{"compound": "Be-Os-Sn compound BeOsSn", "space_group": "No. 107", "method": "MACE-MPA-0 (machine-learned potential)", "average volume per atom [Å^3/atom]": 14.3}
{"compound": "Sn₄ZrS₉Te", "space_group": "No. 156", "method": "HSE06+D3(BJ)", "average volume per atom [Å^3/atom]": 22.4}
{"compound": "Zn₂TiGeO₆", "space_group": "No. 146", "method": "SevenNet-l3i5+D3(BJ) (machine-learned potential)", "average volume per atom [Å^3/atom]": 10.1}
{"compound": "Zr3S2Se4", "space_group": "P-3m1", "method": "SCAN+rVV10", "average volume per atom [Å^3/atom]": 24.8}
{"compound": "Al₅Sb₃O₃", "space_group": "No. 25", "method": "DFT (r2SCAN)", "average volume per atom [Å^3/atom]": 22.6}
{"compound": "Zr₂WS₂Se₄", "space_group": "No. 156", "method": "rVV10", "average volume per atom [Å^3/atom]": 23.3}
{"compound": "Cr-Rh compound CrRh", "space_group": "No. 51", "system": "external pressure of 4 GPa", "method": "DFT (r2SCAN)", "average volume per atom [Å^3/atom]": 12.4}
{"compound": "Pt₂P₃N", "space_group": "No. 4", "system": "under uniaxial strain of -3% in the [010] direction", "method": "MACE-MPA-0 (machine-learned potential)", "average volume per atom [Å^3/atom]": 14.3}
{"compound": "tantalum carbide Ta₂C", "space_group": "No. 166", "experiment": "Ta2C (P-3m1): volume 13.77 Å³/atom (293 K, diffraction)", "method": "DFT (LDA)", "average volume per atom [Å^3/atom]": 13.5}
{"compound": "SrPbZn₂O₂S₂", "space_group": "No. 156", "method": "rVV10", "average volume per atom [Å^3/atom]": 19.8}
{"compound": "V₂CGe", "space_group": "No. 160", "method": "DFT (r2SCAN)", "average volume per atom [Å^3/atom]": 11.7}
{"compound": "Rb₂Zn₂OSeS", "space_group": "No. 8", "method": "DFT (LDA)", "average volume per atom [Å^3/atom]": 21.6}
{"compound": "PtAs2", "space_group": "Pa-3", "experiment": "volume 17.71 Å³/atom (diffraction)", "method": "DFT (r2SCAN)", "average volume per atom [Å^3/atom]": 18.1}
{"compound": "NbCoNiSi2", "space_group": "F222", "method": "rMS-RPBEl", "remark": "doubtful", "average volume per atom [Å^3/atom]": 12.7}
{"compound": "GeC", "space_group": "No. 160", "method": "DFT (r2SCAN)", "average volume per atom [Å^3/atom]": 11.9}
{"compound": "CsKAsH", "space_group": "No. 156", "method": "B1WC", "average volume per atom [Å^3/atom]": 32.0}